monoclinic CuScW2O8 [No. 3]
functional: GGA-PBEsol
volume: 11 Å³ per atom

InGa2P3 [R3], at 4.5 GPa
functional: GGA-PBE
change in volume: -5.591 %

orthorhombic Sc3InN4 [No. 65], under biaxial strain of +1.2% in the (001) plane
functional: PET-OMat-S (machine-learned potential)
energy relative to the unstrained cell: 4.146 meV/atom
mean in-plane stress, positive in tension: 4.659 GPa

calcite-type vanadium(III) borate
functional: MACE-MPA-0 (machine-learned potential)
volume: 9 Å³ per atom
expt.: volume = 8.64 Å³/atom (diffraction)

K2CdF2Br2 [P4/mmm]
functional: LDA
hole mass (harmonic mean over directions): 0.752 m_e

MgZn5O6 [P3m1], +2% uniaxial strain along [1-100]
functional: rigid-ion Morse (force field)
energy relative to the unstrained cell: 1.455 meV/atom
uniaxial stress, positive in tension: 2.026 GPa

orthorhombic PtGa4 [No. 69]
functional: revTPSS
formation energy: -0.3 eV per atom

ZrTi3Si2Ge2 [Pm]
functional: GGA-PBEsol
volume: 16 Å³ per atom

VCuI2F [C2/m]
functional: HSE03
remark: doubtful: differences from other cells or methods may come from unequal k-meshes, smearings or other settings
largest spin moment on one atom: 2.115 μB

rhombohedral Al4Ga3As7 [No. 160], ordering with R3m symmetry, 29% of pairs unlike
functional: GGA-PBE
energy relative to the R3m order with 14% unlike pairs: 0.728 meV/atom

sanmartinite (zinc tungsten oxide)
functional: GGA-PBE
volume: 11 Å³ per atom
expt.: volume = 11.03 Å³/atom (diffraction)

HfZrSe4, free-standing 2D crystal
functional: GGA-PBE
theoretical smallest direct gap: 0.534 eV

monoclinic AuAgSb3 [No. 5]
functional: GGA-PBEsol
volume: 24 Å³ per atom

zinc-blende GaSb [F-43m]
functional: PBE0
theoretical band gap: 1.1 eV
expt.: band gap = 0.7 eV (zincblende, 300 K)

orthorhombic BGaAlP3 [No. 44]
functional: GGA-PBEsol
formation energy: -0.3 eV per atom

trigonal SbGa2N3 [No. 156]
functional: LDA
density of states within about 0.4 eV of the Fermi level: 0.186 states/eV per atom

HfTi3Si8 [Amm2], -3% biaxial strain in the (100) plane
functional: PET-OMat-S (machine-learned potential)
energy relative to the unstrained cell: 19.99 meV/atom
mean in-plane stress, positive in tension: -7.540 GPa

orthorhombic titanium nitride bromide [No. 65], under 6 GPa pressure
functional: PET-OMat-S (machine-learned potential)
volume: 16 Å³ per atom
expt.: TiNBr (Pmmn) at ambient pressure: volume = 18.26 Å³/atom (diffraction)

orthorhombic AsTaSe4 [No. 65]
functional: MACE-MPA-0 (machine-learned potential)
remark: without LO-TO splitting
highest zone-center phonon frequency: 207 cm⁻¹

tetragonal La3Sc3Hg2C2 [No. 115]
functional: GGA-PBE
remark: doubtful: it includes the strain energy of another functional's geometry
formation energy: -0.3 eV per atom

gallium monosulfide, free-standing 2D crystal, constrained to the GaSe lattice
functional: GGA-PBE
theoretical band gap: 1.6 eV

cubic elemental chromium [No. 225]
functional: GGA-PBE
remark: doubtful: the cell is unstable against strain in DFT
elastic constant C11: 28.17 GPa
elastic constant C12: 347.1 GPa
elastic constant C44: -81.40 GPa

rutile ruthenia
functional: MACE-MPA-0 (machine-learned potential)
volume: 11 Å³ per atom
expt.: volume = 10.46 Å³/atom (diffraction)

hcp Co [P63/mmc]
functional: GGA-PBEsol
density of states within about 0.2 eV of the Fermi level: 0.888 states/eV per atom
spin polarisation near the Fermi level: -63.88 %
largest spin moment on one atom: 1.682 μB
expt.: ordered moment = 1.72 μB (for Co, 0 K, neutron diffraction)